Simulation summary

anisotropic Eliashberg theory in PBEsol predicts that GaPt (space group #62) has a superconducting temperature by anisotropic Eliashberg theory of 0.3 K. As measured, GaPt (B20, P213) has a superconducting temperature of 1.74 K.
anisotropic Eliashberg theory in PBEsol predicts that Rh2KP2 (space group #139) has a superconducting temperature by anisotropic Eliashberg theory of 0.0 K.
anisotropic Eliashberg theory in PBEsol gives 1T-TiTe2 (space group P-3m1) a superconducting temperature by anisotropic Eliashberg theory of 0.2 K.
anisotropic Eliashberg theory in PBEsol predicts that AuSr (space group #63) has a superconducting temperature by anisotropic Eliashberg theory of 0.0 K.
anisotropic Eliashberg theory in PBEsol predicts that AlMoTi2 (space group #225) has a superconducting temperature by anisotropic Eliashberg theory of 0.6 K.
anisotropic Eliashberg theory in PBEsol gives Pt4Ag4Hg (space group I4/mmm) a superconducting temperature by anisotropic Eliashberg theory of 0.0 K.
anisotropic Eliashberg theory in PBEsol gives D022 hafnium trialuminide a superconducting temperature by anisotropic Eliashberg theory of 0.0 K.
anisotropic Eliashberg theory in PBEsol predicts that LiZrOsSn (space group F-43m) has a superconducting temperature by anisotropic Eliashberg theory of 4.6 K.
anisotropic Eliashberg theory in PBEsol gives RhTi4C3 (space group #166) a superconducting temperature by anisotropic Eliashberg theory of 0.0 K.
anisotropic Eliashberg theory in PBEsol predicts that Cu2NaP2 (space group #139) has a superconducting temperature by anisotropic Eliashberg theory of 0.0 K.
anisotropic Eliashberg theory in PBEsol gives Hg4Rh (space group #229) a superconducting temperature by anisotropic Eliashberg theory of 1.6 K.
anisotropic Eliashberg theory in PBEsol predicts that Ba2RhH4 (space group I4/mmm) has a superconducting temperature by anisotropic Eliashberg theory of 0.0 K.
anisotropic Eliashberg theory in PBEsol gives AlAu2Sc (space group #225) a superconducting temperature by anisotropic Eliashberg theory of 4.6 K. Experimentally, it has a superconducting temperature of 4.95 K (from the heat capacity, on a polycrystal).
anisotropic Eliashberg theory in PBEsol gives NbRh (space group P4/mmm) a superconducting temperature by anisotropic Eliashberg theory of 5.8 K. In experiments on NbRh (P4/mmm), the superconducting temperature is 3.76 K (L1_0).
anisotropic Eliashberg theory in PBEsol predicts that Al2AgY (space group #166) has a superconducting temperature by anisotropic Eliashberg theory of 0.5 K.
anisotropic Eliashberg theory in PBEsol predicts that Be2LaSi2 (space group #139) has a superconducting temperature by anisotropic Eliashberg theory of 3.7 K.
anisotropic Eliashberg theory in PBEsol gives In2RhLi (space group #225) a superconducting temperature by anisotropic Eliashberg theory of 0.0 K.
anisotropic Eliashberg theory in PBEsol gives CaRhH2 (space group P4/mmm) a superconducting temperature by anisotropic Eliashberg theory of 0.0 K.
anisotropic Eliashberg theory in PBEsol gives ThAu2Pb (space group Fm-3m) a superconducting temperature by anisotropic Eliashberg theory of 0.1 K.
anisotropic Eliashberg theory in PBEsol predicts that GaTi2N (space group #194) has a superconducting temperature by anisotropic Eliashberg theory of 0.0 K.
anisotropic Eliashberg theory in PBEsol predicts that CaBiTe2 (space group P4/mmm) has a superconducting temperature by anisotropic Eliashberg theory of 3.3 K.
anisotropic Eliashberg theory in PBEsol predicts that TlSc3B (space group #221) has a superconducting temperature by anisotropic Eliashberg theory of 5.7 K.
anisotropic Eliashberg theory in PBEsol predicts that MoReAl2Ge2 (space group P4mm) has a superconducting temperature by anisotropic Eliashberg theory of 0.0 K.
anisotropic Eliashberg theory in PBEsol gives Zn2CuNbZr2 (space group #123) a superconducting temperature by anisotropic Eliashberg theory of 2.7 K.
anisotropic Eliashberg theory in PBEsol predicts that LiSn2P2 (space group R-3m) has a superconducting temperature by anisotropic Eliashberg theory of 1.6 K.
anisotropic Eliashberg theory in PBEsol gives ZrTc2Sn (space group Fm-3m) a superconducting temperature by anisotropic Eliashberg theory of 2.1 K.
anisotropic Eliashberg theory in PBEsol gives LiZrRuGe (space group F-43m) a superconducting temperature by anisotropic Eliashberg theory of 10.7 K.
anisotropic Eliashberg theory in PBEsol gives LiRu2Rh2 (space group R-3m) a superconducting temperature by anisotropic Eliashberg theory of 0.0 K.
anisotropic Eliashberg theory in PBEsol gives cubic Laves phase Pt2Sr a superconducting temperature by anisotropic Eliashberg theory of 1.0 K. Measurements on it find a superconducting temperature of 0.7 K (C15).
anisotropic Eliashberg theory in PBEsol predicts that HgNb3Ti (space group #107) has a superconducting temperature by anisotropic Eliashberg theory of 6.8 K.
anisotropic Eliashberg theory in PBEsol predicts that Ru2MgSc (space group #225) has a superconducting temperature by anisotropic Eliashberg theory of 1.9 K.
anisotropic Eliashberg theory in PBEsol predicts that CdBa2Li (space group #225) has a superconducting temperature by anisotropic Eliashberg theory of 0.7 K.